DFT results

When the Hf-Ir-Rh-Ni compound HfIrRhNi [Pmmm] is calculated with RPA@r2SCAN, the energy of formation is -0.7 eV/atom.

When HgBe3STe3 [Amm2] is calculated with r²SCAN, the mean electron mass is 0.15 m_e.

When the hafnium silicide Hf₃Si₅ [P-62m] is calculated with PBEsol, the energy of formation is -0.5 eV/atom.

We ran PET-MAD-S 1.6 (machine-learned potential) on In₂SSe₂ [C2/m] and found that its volume is 25 Å³/atom.

We ran SCAN+rVV10 on Si₂GeSn [P3m1] and found that its calculated band gap is 0.0 eV.

We ran HSE12s on the Ti-Nb-Bi compound Ti₂NbBi [P4/mmm] and found that its lowest optical phonon at the zone centre (negative if imaginary) is 120.9 cm⁻¹.

We ran PET-OMat-S (machine-learned potential) on the cobalt indium silicide CoInSi [P2₁/m] (under biaxial strain of +3% in the (010) plane) (remark: without LO-TO splitting) and found that its top optical phonon is 388 cm-1.

We ran v2-sregTM on Ag5Al [P4/mmm] (-0.75% uniaxial strain along [100]) and found that its calculated band gap is 0.0 eV.

When the yttrium lutetium boride Y₃LuB₄ [Cm] (under biaxial strain of -1.6% in the (001) plane) is calculated with MS-B86bl, the volume is 18 Å³/atom.

When Li₂Al₂SSe₃ [C2] is calculated with HSE06, the density is 3.137 g/cm³, the mean distance to the nearest neighbour is 2.361 Å, the lattice constant a is 12.02 Å, the lattice constant b is 5.822 Å, the lattice constant c is 5.764 Å and the β of the conventional cell is 117.9 °.

When InAl₂P₂As [I-4m2] (under biaxial strain of -4.5% in the (110) plane) is calculated with HSE06, the calculated band gap is 1.8 eV.

When Mg₄SeTe₃ [R3m] (under biaxial strain of -1.6% in the (0001) plane) is calculated with r²SCAN, the lowest optical phonon at the zone centre (negative if imaginary) is 31.17 cm⁻¹, the mean electronic relative permittivity is 4.844, the long-wavelength refractive index (mean over directions) is 2.201 and the birefringence (extraordinary less ordinary index) is 0.005.

We ran PET-MAD-S 1.6 (machine-learned potential) on CsLiSnBr₄Cl₂ [C2] and found that its volume is 36 Å³/atom.

We ran optB88-vdW on HgZn2CdTe4 [Pm] (remark: doubtful: it includes the strain energy of another functional's geometry) and found that its energy of formation is -0.3 eV/atom.

We ran RS-DDH on K₂Na₂MgZn₃P₄ [Fmm2] and found that its calculated band gap is 1.7 eV.

When NbZrGe₂As₂ [P4mm] (cell parameters taken from HfZrGe₂As₂) is calculated with HSE06, the lowest optical phonon at the zone centre (negative if imaginary) is 71.64 cm⁻¹.

We ran PET-OMat-S+D3(BJ) (machine-learned potential) on the barium platinum oxide Ba₃PtO₄ [I4/mmm] (under biaxial strain of -1% in the (001) plane) and found that its energy relative to the unstrained cell is 3.489 meV/atom and its mean in-plane stress, positive in tension is -3.100 GPa.

When Pb₃SnSTe₃ [R3m] (under uniaxial strain of +1% in the [0001] direction) is calculated with PBEsol, the volume is 31 Å³/atom.

When the cesium lead aluminum chloride CsPbAlCl₆ [P312] is calculated with r²SCAN (remark: without LO-TO splitting), the top optical phonon is 331 cm-1.

When Ag₄TiTeS₃ [Cm] is calculated with HSE06, the density is 5.338 g/cm³, the mean distance to the nearest neighbour is 2.450 Å, the lattice constant a is 8.824 Å, the lattice constant b is 8.594 Å, the lattice constant c is 7.194 Å and the β of the conventional cell is 126.7 °.

We ran HSE06 on BaCu2O3 [Cmmm] and found that its volume is 15 Å³/atom.

When Au₂CuSbSe₄ [I-42m] is calculated with PBEsol+D3, the density of states within about 0.4 eV of the Fermi level is 0.489 states/eV per atom.

When AlN (P63mc) at ambient pressure is measured, the volume is 10.43 Å³/atom (diffraction). When AlN [F-43m] (at 8 GPa) is calculated with MEAM (force field), the volume is 10 Å³/atom.

We ran M06 on K2PtS2 [Immm] (+3% biaxial strain in the (010) plane, other dimensions held) and found that its calculated band gap is 3.4 eV.

When Li₃SbSeS₃ [Cm] is calculated with r²SCAN, the energy of formation is -1.0 eV/atom.

We ran r2SCAN+D3(BJ) on the lanthanum yttrium vanadium oxide LaYV₂O₈ [I-4m2] (remark: doubtful) and found that its hole mass (harmonic mean over directions) is 1.565 m_e.

We ran PET-OMat-S (machine-learned potential) on the cadmium magnesium telluride Cd₆MgTe₇ [R3m] and found that its shear modulus (Hill average) is 12.59 GPa, its Young's modulus (Hill average) is 33.70 GPa, its elastic constant C11 is 55.27 GPa, its elastic constant C12 is 26.42 GPa, its elastic constant C13 is 22.68 GPa and its elastic constant C33 is 58.37 GPa.

When 3R-Lu₂CCl₂ (external pressure of 3 GPa) is calculated with SevenNet-l3i5+D3(BJ) (machine-learned potential) (remark: without LO-TO splitting), the top optical phonon is 463 cm-1.

When SnGe₄SSe₄ [R3m] (under uniaxial strain of -3% in the [0001] direction) is calculated with HSE06, the volume is 23 Å³/atom.

When Cd₃SSe₂ [P3m1] is calculated with AM05, the volume is 27 Å³/atom.

When the rubidium potassium sodium phosphide RbKNaP [P6₃mc] is calculated with MS-PBEl, the hole mass (harmonic mean over directions) is 1.120 m_e.

We ran PET-OMat-S (machine-learned potential) on the lutetium tantalum niobium selenide Lu₂TaNbSe₈ [C2] and found that its bulk modulus is 59 GPa.